DFT results

## MgAgAuSn [F4̄3m]
PET-OMAD-S (machine-learned potential) results
lowest ω_opt(Γ) (< 0 if imaginary): 63.34 cm⁻¹

## MoRuSi [F-43m]
PBEsol results
lowest ω_opt(Γ) (< 0 if imaginary): 231.1 cm⁻¹

## rocksalt TaC
PBE results
remark: without LO-TO splitting
highest phonon wavenumber at q = 0 (without LO–TO splitting): 546 cm⁻¹

## Ge3Si3N8 [C2]
PBEsol results
computed energy band gap: 2.73 eV

## Au₂SrSnO₄ [P3̄m1]
rSCAN results
remark: doubtful: it includes the strain energy of another functional's geometry
E_f: -1.18 eV/atom

## GeSiCSn [P3m1]
r2SCAN results
electronic DOS in a window of about ±0.4 eV centered on the Fermi energy: 0.129 states/eV per atom

## Fe2SbPSe6, sheet, on the lattice of Mn2SbPSe6
r2SCAN results
remark: doubtful
IP: 4.70 eV

## open-framework Si (Si24) [Cmcm], -1.5% biaxial strain in the (100) plane
PBE results
mean atomic volume: 21.5 A^3/atom
observed: unstrained Si (Fd-3m): volume 20.02 Å³/atom (300 K, diffraction)

## MoSSe [P6̄m2], applied [112̄0]–[11̄00] shear of +4.5%
PBE+D3(BJ) results
electron band mass: 0.64 m₀

## Si₂CGe [I4̄2d], +2% equibiaxial strain in (001), other strain components zero
LDA results
lowest ω_opt(Γ) (< 0 if imaginary): 156.4 cm⁻¹

## L12 FePd₃
r2SCAN results
mean atomic volume: 14.4 A^3/atom

## Co [Fm3̄m]
PBE results
net spin moment: 1.60 Bohr magnetons per atom
observed: saturation moment per atom 1.7 μB (fcc, approximate value)

## Ga₂AlN₃ [Cmc2₁], (001)-plane biaxial strain: -1.6%
PBEsol results
unit-cell parameter a: 3.108 Å
lattice constant b: 16.13 Å
lattice parameter c: 5.167 Å
crystallographic density Dx: 5.344 g cm⁻³
average nearest-neighbour interatomic distance: 1.893 Å
shortest Al–X distance (X in the first shell): 1.868 Å

## MgCd₂ZnS₄ [R3m]
LDA results
computed energy band gap: 1.37 eV

## NaTlZn₂F₆ [Pmm2]
PBEsol results
static relative permittivity: 24.6

## Cu₂ZnTiS₄ [I4̄2m]
rev-vdW-DF2 results
E_f: -0.85 eV/atom

## pre-perovskite PbTiO3 [I4/m], +1.5% biaxial strain in the (001) plane
PBEsol results
ε⊥ (normal to the (001) plane): -0.746 %

## zincblende ZnSe
PBE results
unit-cell parameter a: 5.737 Å
crystallographic density Dx: 5.079 g cm⁻³
average nearest-neighbour interatomic distance: 2.484 Å
shortest Se–X distance (X in the first shell): 2.484 Å
first-shell Se bond distance (max.): 2.484 Å
observed: a = 5.668 Å (cubic, 300 K), density 5.3 g/cm³ (cubic)

## Sr2HfTiO6 [Pmm2]
SevenNet-l3i5 (machine-learned potential) results
mean atomic volume: 13.4 A^3/atom

## LaScAl2O6 [P-3m1], +1% biaxial strain in the (10-10) plane
r2SCAN results
reciprocal of the direction-averaged inverse hole effective mass: 1.738 m₀
E_strain: 1.733 meV per atom
mean in-plane stress (negative in compression): 2.318 GPa

## WPtSe₂Te₂ [P2/m]
optB88-vdW results
remark: without LO-TO splitting
highest phonon wavenumber at q = 0 (without LO–TO splitting): 208 cm⁻¹

## AlRhCo₂ [Pmmm]
PBEsol results
net spin moment: 0.59 Bohr magnetons per atom

## In₂Al₃P₂As₃ [Imm2]
PBEsol results
remark: without LO-TO splitting
highest phonon wavenumber at q = 0 (without LO–TO splitting): 405 cm⁻¹

## W3NbS8 [P-6m2], -1.5% biaxial strain in the (0001) plane
PBE results
remark: doubtful
electronic DOS in a window of about ±0.4 eV centered on the Fermi energy: 0.187 states/eV per atom

## MgCdTe₂ [P3m1], (0001)-plane biaxial strain: -0.75%
PET-MAD-S 1.6 (machine-learned potential) results
mean atomic volume: 34.2 A^3/atom

## TiSnS4 [C2/m], on the lattice of HfSnS4
PBE results
electronic DOS in a window of about ±0.2 eV centered on the Fermi energy: 0.173 states/eV per atom

## Ta3WC4 [R-3m], at 10 GPa
PBEsol results
mean atomic volume: 10.5 A^3/atom

## NaClF2 [R-3m]
PBE0@PBE results
computed direct band gap: 6.084 eV

## Hf₂Sn₃O₁₀ [Cmmm]
HSE06 results
computed energy band gap: 3.88 eV

## TaW₃S₇Se [P3m1]
PBE+D3(BJ) results
electronic DOS in a window of about ±0.4 eV centered on the Fermi energy: 0.177 states/eV per atom

## Mn₃Co₂Ni₇ [P2/m], (001)-plane biaxial strain: +0.8%
PBEsol results
electronic DOS in a window of about ±0.4 eV centered on the Fermi energy: 1.303 states/eV per atom
spin polarization near the Fermi level: 18.72 %
largest local spin magnetic moment μ_spin: 2.767 μB
E_strain: 1.871 meV per atom
mean in-plane stress (negative in compression): 3.313 GPa

## Sr₂CrN₃ [P1̄], P = 3 GPa
PBEsol results
computed energy band gap: 0.60 eV